Computed values

With PET-OMAD-S (machine-learned potential), we obtain for 4H-Ge (P63/mmc) (started as P63/mmc) a mean κ_lat (T = 300 K) of 29.12 W/m-K, a κ_L (⊥ c, 300 K) of 29.77 W/m-K, a κ_L along the c axis at 300 K of 27.81 W/m-K and an average lattice thermal conductivity of the isotopically pure crystal at 300 K of 31.88 W/m-K. Experiment gives Ge (Fd-3m) a thermal conductivity of 58 W/(m K) and a thermal conductivity of 59.9 W/(m K) (near room temperature). Experiment gives Ge (diamond, Fd-3m) a thermal conductivity of 0.6 W/(cm K) (300 K).
With PBEsol, we obtain for tetragonal Ti2PtRe (P4/mmm) a volume of 14.9 Å^3/atom.
With HSE06, we obtain for tetragonal BaCuF4 (P4/mbm) (remark: without LO-TO splitting) a top zone-centre optical mode of 487 cm-1.
With HSE06, we obtain for CaCd2ZnO4 (Imma) an electron effective mass m* of 0.23 mₑ.
With SevenNet-0 (machine-learned potential), we obtain for monoclinic Ba2Ag5AsSe5S (Cm) a frequency of the lowest Γ-point optical mode (negative values denote imaginary frequencies) of -197.4 cm-1.
With HSE06, we obtain for trigonal Ba2H3Br (P-3m1) a formation energy from the elements of -1.11 eV per atom.
With PBEsol, we obtain for hexagonal KScO2 (P63/mmc) a volume of 13.4 Å^3/atom.
With PBEsol, we obtain for Zr3C2 (C2/m) a frequency of the lowest Γ-point optical mode (negative values denote imaginary frequencies) of 182.1 cm-1, an EPC constant λ of 0.264 and an electronic MFP λ_e (T = 300 K) of 8.831 nm.
Calculations on SrCa2LaIr (P4/mmm) with HSE06 yield a theoretical band gap of 0.00 eV.
Calculations on monoclinic K2Al2Se3Te (C2) with r²SCAN+D3(BJ)-ATM (remark: doubtful: it includes the strain energy of another functional's geometry) yield a formation energy from the elements of -1.20 eV per atom.
Calculations on monoclinic scandium dioxide (ScO2) (C2/m) (uniaxial strain ε = +3% along [100]) with HSE06 yield a volume of 10.6 Å^3/atom.
With HSE06, we obtain for orthorhombic Pt4CuAgGa2 (Cmmm) a formation energy from the elements of -0.53 eV per atom.
Calculations on cubic CoMo (Pm-3m) with HSE06 (remark: not the ground state) yield a density of states N(E) averaged over approximately E_F ± 0.2 eV of 0.559 states/eV per atom, a spin polarisation in the vicinity of the Fermi level of 8.00 % and a maximum local spin moment of 2.021 μ_B.
With MS2, we obtain for tetragonal CaSnTe2 (P4/mmm) a volume of 31.8 Å^3/atom.
With PBEsol, we obtain for rhombohedral yttrium monoaluminate (YAlO3) (R-3) a frequency of the lowest Γ-point optical mode (negative values denote imaginary frequencies) of 177.4 cm-1, a mean electronic dielectric constant ε_∞ of 4.012, an orientationally averaged refractive index in the long-wavelength limit of 2.003 and a birefringence (n_e − n_o) of -0.041. When YAlO3 (Pnma) is measured, the refractive index is 1.95 and the size of the birefringence is 0.017 (single crystal, at 589 nm). When YAlO3 (orthorhombic distorted perovskite (Pbnm), Pnma) is measured, the electronic permittivity is 3.625 (single crystal, along b, 300 K, spectroscopic ellipsometry).
Calculations on hexagonal AgCu (P63/mmc) with LDA yield a density of states N(E) averaged over approximately E_F ± 0.2 eV of 0.261 states/eV per atom and a Fermi-surface average of v_F of 8.185 10⁵ m/s.
With HSE06, we obtain for tetragonal MgLuNO (P4/mmm) a formation energy from the elements of -2.25 eV per atom.
Calculations on tetragonal VCo3Zn2 (P4/mmm) with HSEsol yield a bulk modulus K of 214 GPa.
With MS0, we obtain for tetragonal YScZn6 (P4/mmm) a formation energy from the elements of -0.31 eV per atom.
Calculations on monoclinic Tl2HfBr2I4 (C2/m) with HSE06 yield a theoretical band gap of 3.12 eV.
With MACE-MPA-0 (machine-learned potential), we obtain for tetragonal WPtHg (P4/nmm) (same cell size and shape as WPtAg) a frequency of the lowest Γ-point optical mode (negative values denote imaginary frequencies) of 24.76 cm-1.
With PBEsol+D3(BJ), we obtain for cubic dimagnesium silicate (Mg2SiO4) (Fd-3m) (uniaxial strain ε = -1.5% along [111]) a theoretical band gap of 4.93 eV. Experiment gives unstrained Mg2SiO4 (forsterite, Pnma) a band gap of 8.8 eV.
Calculations on Li3Lu2ScSe6 (P-31m) with TASK yield an electron effective mass m* of 0.72 mₑ.
With r2SCAN, we obtain for orthorhombic Hf3Se (Cmcm) (same cell size and shape as Ti3Se) a density of states N(E) averaged over approximately E_F ± 0.2 eV of 0.389 states/eV per atom.